Computed values

When the (10-11) surface plane of Sb3In2 (space group P-3m1) (10.7 Å thick) is calculated with AM05, the average DOS within approximately ±0.2 eV of the Fermi level is 0.296 states/eV per atom. We ran PBEsol on Te at the As position in Al2PAs (space group Cm) (biaxial ε_∥ = -3.6% in (11-20) ({110} in cubic indices), 25% Te) and found that its cell parameter a is 6.581 Å, its unit-cell edge length b is 4.151 Å, its c is 6.583 Å, its mean dopant–neighbour distance over the 4 closest atoms is 2.638 Å and its relative change in mean atomic volume is 2.542 %. We ran PBE on a film with its surfaces parallel to the (11-20) planes of LiGaTe2 (roughly 11 angstroms thick, using the ordered phase's crystallographic axes, outermost tellurium atoms replaced by sulfur) and found that its average nearest-neighbor distance is 2.481 Å, its distance between the outermost atomic planes is 9.053 Å and its shortest interatomic distance between a substituted site and the remainder of the film is 2.182 Å. When the (110) surface of AlN (space group F-43m) (9.3 Å film) is calculated with HSE06@PBE, the computed min. direct gap is 4.194 eV. As measured, AlN (F-43m) has a smallest direct gap of 5.93 eV (film, spectroscopic ellipsometry). We ran PBEsol on Ni2GeSi (space group P2_1/m) and found that its average DOS within approximately ±0.2 eV of the Fermi level is 0.288 states/eV per atom. When the (11-20) surface plane of A7 Sb (6.6 Å thick) is calculated with PBE+D4, the ionization energy is 4.8 eV. When Zr3SnO8 (space group R-3) is calculated with PBEsol, the shear modulus (VRH average) is 94.37 GPa, the isotropic Young's modulus in the Voigt–Reuss–Hill (VRH) scheme is 249.5 GPa, the isotropic Poisson ratio (VRH) is 0.322, the longitudinal sound speed in the polycrystalline material is 7.575 km/s, the polycrystalline transverse sound velocity is 3.880 km/s and the Debye temperature Θ_D from the average sound velocity is 573.5 K. We ran r2SCAN on cubic Ti2C and found that its average DOS within approximately ±0.4 eV of the Fermi level is 0.512 states/eV per atom. We ran BLYP on neutral antisite Zn on the Si sublattice in ZnSiN2 (space group R3m) (biaxially strained by -1.2% in the (0001) plane (ordered-cell indices), supercell of 28 atoms, chemical potentials of the pure elements) (remark: doubtful: it includes the strain energy of another functional's geometry) and found that its energy of formation is 1.7 eV. When the (0 0 1) surface plane of face-centered cubic Rh (11.5 Å thick) is calculated with LDA, the computed energy band gap is 0.0 eV. Measurements on bulk Rh (Fm-3m) find a band gap of 0 eV (a metal, no gap). We ran PBE on a neutral Al vacancy in MnAlO3 (space group P-1) (30-atom supercell) and found that its net spin magnetic moment per cell is 1 Bohr magnetons and its largest on-site spin moment is 3.005 Bohr magnetons. When the (10-10) surface of wurtzite BP (space group P63mc) (11.0 Å film) is calculated with AM05 (remark: doubtful: it includes the strain energy of another functional's geometry), the γ_surf is 1.7 J/m2. When a film with its surfaces parallel to the (100) planes of TaGa3 (≈10 Å thick, Ga → Cd substitution at the outermost Ga sites) is calculated with PBEsol, the workfunction is 4.5 eV. We ran rev-vdW-DF2 on GeSb2Se2Te2 (space group R3m) and found that its cell parameter a is 4.169 Å, its c is 38.62 Å, its density is 6.251 g/cm3, its average nearest-neighbor distance is 2.904 Å and its mean layer spacing is 12.87 Å. We ran r2SCAN on the (11-20) surface plane of Ba2N (space group R-3m) (5.9 Å thick) and found that its workfunction is 2.1 eV. We ran PBE on the (1 0 0) surface plane of SnSi3 (space group Pmma) (H-terminated 6.0 Å slab) and found that its ionization energy is 4.6 eV.